Computed values

compound	symmetry	case	theory	remark	result	measured
tetragonal PbI2	P42/mnm	-	SevenNet-0 (machine-learned potential)	-	average volume per atom 48 Å³ per atom	PbI2 (R-3m): volume 41.84 Å³/atom (diffraction)
orthorhombic KNO2	Imm2	-	PBEsol+D3(BJ)	-	calculated band-gap energy 2.4 eV	-
trigonal YLuAl2O6	P-3m1	(10-10) plane strained biaxially by +1%	PBEsol	-	average volume per atom 12 Å³ per atom	-
tetragonal LaB2	I4/mmm	lattice fixed to that of LaC2	PBE+D3(BJ)	-	mean density of states in a window of roughly ±0.2 eV centred on EF 0.418 states/eV per atom; average band velocity magnitude at EF 7.040 10⁵ m/s	-
ZrTi2N3	P-3m1	-	PBE	-	mean density of states in a window of roughly ±0.2 eV centred on EF 0.375 states/eV per atom	-
La2PbSnO6	R-3	+2% biaxial strain in the (0001) plane, other dimensions held	PBEsol	-	calculated direct band gap 2.774 eV	-
WZ AlAs	-	-	GW (G0W0@LDA)	-	calculated direct band gap 2.234 eV	AlAs (zincblende, F-43m): smallest direct gap 2.95 eV (300 K)
antiperovskite Sc3InN	-	(001) plane strained biaxially by -3%	PET-MAD-S 1.6 (machine-learned potential)	-	ΔE vs. the undeformed cell 21.13 meV per atom; mean in-plane stress (negative in compression) -7.080 GPa	-
tetragonal Ba2ZrTiO6	P4mm	-	PBEsol	-	formation energy from the elements -3.3 eV/atom	-
ReSSe	P63mc	-	r2SCAN	-	mean density of states in a window of roughly ±0.2 eV centred on EF 0.697 states/eV per atom	-
orthorhombic W3MoS6Se2	Imm2	(010) plane strained biaxially by -2%	MS2	-	calculated direct band gap 1.163 eV	-
orthorhombic In2NAs	Pmn21	-	PBE+D3(BJ)	-	lowest zone-centre optic mode frequency (negative when imaginary) 34.41 cm^-1	-
orthorhombic GaAlAsSb	Pmm2	-	PBEsol	without LO-TO splitting	highest Γ-point phonon frequency 343 cm^-1	-
tetragonal HfZr3S8	P-42m	-	HSE06@PBE	-	calculated direct band gap 2.083 eV	-
Ga4TeSe2S	Cm	+2.4% biaxial strain in the (001) plane, other dimensions held	rev-vdW-DF2	-	me* 0.19 mₑ	-
orthorhombic PtPdSi2	Pmn21	uniaxial strain ∥ [100]: +2.4%, transverse dimensions constant	PET-MAD-S 1.6 (machine-learned potential)	-	ΔE vs. the undeformed cell 5.415 meV per atom; uniaxial stress (tension positive) 4.763 GPa	-
monoclinic Li2TaNbO6	C2/m	-	r2SCAN	doubtful: it includes the strain energy of another functional's geometry	ΔE vs. C2 order -0.287 meV per atom	-
hexagonal CO2	P6222	at 6 gigapascals	mBJ	doubtful	hole effective mass (harmonic mean over directions) 2.063 mₑ	-
Ga5AlN5P	P3m1	-	PET-OMAD-S (machine-learned potential)	-	average volume per atom 12 Å³ per atom	-
face-centered cubic Au	-	-	LDA	-	average volume per atom 17 Å³ per atom	volume 16.96 Å³/atom (diffraction)
CoNiSi4	P4/mmm	-1.2% biaxial strain in the (001) plane	revPBE	-	mean density of states in a window of roughly ±0.2 eV centred on EF 0.196 states/eV per atom; ΔE vs. the undeformed cell 2.441 meV per atom; mean in-plane stress (negative in compression) -2.522 GPa	-
WMoS2Se2	P3m1	-2.4% biaxial strain in the (0001) plane	rev-vdW-DF2	-	average volume per atom 19 Å³ per atom	-
fcc Pt	-	-	TPSS	-	elastic stiffness c44 72.61 GPa; Voigt-Reuss-Hill Poisson ratio ν_VRH 0.398; polycrystalline longitudinal elastic wave velocity vl 4.086 km s⁻¹; aggregate shear-wave velocity VS 1.685 km s⁻¹; Debye temperature from elastic constants 228.4 K	C44 76.5 GPa (single crystal, 300 K), Poisson's ratio 0.377 (293 K), longitudinal speed of sound 3.96 km/s (298 K), transverse speed of sound 1.67 km/s (polycrystal, 293 K), Debye temperature 225 K (average value)
monoclinic ScGa3O6	Cm	(001) plane strained biaxially by +2%	r2SCAN	-	me* 0.31 mₑ	-